Task: estimate the GGA-PBEsol result for Mn (space group P63/mmc) (pressure: 10 GPa, input structure: P63/mmc).
Answer: volume per atom 10.0 A^3/atom
In experiments on Mn (I-43m) at ambient pressure, the volume is 12.20 Å³/atom (diffraction).

Task: estimate the HSE06 result for Pb3S2Te (space group C2/c).
Answer: a-axis length 7.488 angstrom, unit cell dimension b 13.22 angstrom, c lattice constant 7.537 angstrom, volumetric mass density 7.693 g cm⁻³, average nearest-neighbor distance 2.965 angstrom and lattice parameter β (conventional cell) 109.8 deg

Q: What does r²SCAN give for YbMn2Sn2 (space group I4/mmm) (remark: not the ground state; doubtful)?
A: The formation energy from the elements is -0.35 eV per atom.

Task: estimate the GGA-PBEsol result for PbSn2ZnTe4 (lead tin zinc telluride) (space group Pmm2) (P = 0.5 GPa).
Answer: R(589 nm) 67.11 %, n at 589 nm 4.116, k (589 nm) 4.888, n at 193 nm 1.227 and k (193 nm) 2.030

Task: estimate the LDA result for cinnabar (HgS) (space group P3221) (at 2 GPa).
Answer: hole effective mass (harmonic mean over directions) 0.423 m_e

Q: What does PET-OMat-S (machine-learned potential) give for CsKCa2As2 (cesium potassium calcium arsenide) (space group P4mm)?
A: The Voigt–Reuss–Hill shear modulus is 8.54 GPa, the aggregate Young's modulus Y (VRH) is 22.49 GPa, the elastic stiffness coefficient c11 is 41.33 GPa, the elastic stiffness coefficient c12 is 6.74 GPa, the elastic stiffness coefficient c13 is 14.04 GPa and the elastic stiffness coefficient c33 is 31.99 GPa.

Q: What does r²SCAN give for intermetallic Rh4Au2Ni5 (space group P-1)?
A: The average DOS within approximately ±0.4 eV of the Fermi level is 1.106 states/eV per atom, the DOS spin polarization near E_F is -39.64 % and the largest atomic spin magnetic moment is 0.859 μB.

Task: estimate the rVV10 result for Xe (space group Im-3m).
Answer: calculated VBM–CBM gap 5.72 eV
Measurements on Xe (Fm-3m) find an optical gap of 8.36 eV (n=1 exciton in VUV absorption).

Task: estimate the MACE-MPA-0 (machine-learned potential) result for V3RuNi3Si5 (vanadium ruthenium nickel silicide) (space group R3m).
Answer: volume per atom 14.2 A^3/atom

Q: What does r²SCAN give for In4GaB2P7 (space group Imm2) (in the unit cell of In4GaB2As7)?
A: The calculated minimum direct band gap is 0.577 eV.

Task: estimate the SCAN result for intermetallic Mo4Ir2PtAg (space group Pmm2) (remark: doubtful: it includes the strain energy of another functional's geometry).
Answer: formation energy from the elements -0.18 eV per atom

Q: What does r²SCAN give for PtNi3Ge4 (space group Pm)?
A: The calculated VBM–CBM gap is 0.00 eV.

Task: estimate the MEAM (force field) result for B19 VPt (ε_[100] = +1.2%, uniaxial).
Answer: energy relative to the unstrained structure 2.799 meV atom⁻¹ and σ_uniaxial (tensile > 0) 4.890 GPa

Q: What does MS1 give for Na2Zn2AsP (space group P-4m2)?
A: The volume per atom is 19.7 A^3/atom.

Q: What does GGA-PBEsol give for Nb2CSb MAX phase?
A: The volume per atom is 15.5 A^3/atom.

Task: estimate the MACE-MPA-0 (machine-learned potential) result for intermetallic TiCuAl2 (space group P4/mmm) (remark: doubtful: it relaxed to a cell whose proportions differ from the given one's by over 8%).
Answer: lowest zone-center optical phonon frequency (negative if imaginary) 124.3 1/cm

Q: What does r²SCAN give for GaAl4AsSb4 (space group Imm2) (P = 4 GPa)?
A: The a-axis length is 4.217 angstrom, the unit cell dimension b is 21.09 angstrom, the c lattice constant is 5.941 angstrom, the volumetric mass density is 4.649 g cm⁻³, the average nearest-neighbor distance is 2.540 angstrom and the smallest first-neighbour distance of aluminum is 2.424 angstrom.

Q: What does BEEF-vdW give for intermetallic Ru2Pt (space group P-3m1) (P = 20 GPa)?
A: The volume per atom is 14.1 A^3/atom.

Q: What does BLYP give for intermetallic Ni7Sn (space group P-6m2)?
A: The average DOS within approximately ±0.2 eV of the Fermi level is 1.535 states/eV per atom, the DOS spin polarization near E_F is -62.05 % and the largest atomic spin magnetic moment is 0.557 μB.

Task: estimate the GGA-PBEsol result for Co6Ga5Ge (space group Cmmm) (spins ferromagnetic).
Answer: a-axis length 4.038 angstrom, unit cell dimension b 12.13 angstrom, c lattice constant 5.717 angstrom, volumetric mass density 9.192 g cm⁻³ and average nearest-neighbor distance 2.452 angstrom

Task: estimate the GGA-PBEsol result for chalcopyrite CdSnP2 (space group I-42d) (+2% biaxial strain in the (100) plane, other dimensions held) (remark: doubtful: the gap is so narrow that the bands may be inverted).
Answer: hole effective mass (harmonic mean over directions) 0.058 m_e

Q: What does GGA-PBEsol give for CdSiP2 (space group I-42d) (ε_biax = -1.5% in the (001) plane)?
A: The hole effective mass (harmonic mean over directions) is 0.279 m_e, the energy relative to the unstrained structure is 3.299 meV atom⁻¹ and the half-trace of the in-plane stress tensor (compression negative) is -1.641 GPa.
Experimentally, unstrained CdSiP2 (chalcopyrite, I-42d) has a hole mass of 0.7 m_e.

Q: What does r²SCAN give for BaPd2Sb2 (space group C2/m) (at 3 GPa)?
A: The volumetric mass density is 8.252 g cm⁻³, the average nearest-neighbor distance is 2.862 angstrom and the mean first-shell distance ⟨R⟩ for the Sb site is 2.743 angstrom.

Task: estimate the HSE06 result for chalcopyrite CuAlSe2 (space group I-42d) (+3% biaxial strain in the (100) plane, other dimensions held).
Answer: calculated VBM–CBM gap 2.05 eV
In the lab, unstrained CuAlSe2 (I-42d) shows a band gap of 2.67 eV (direct).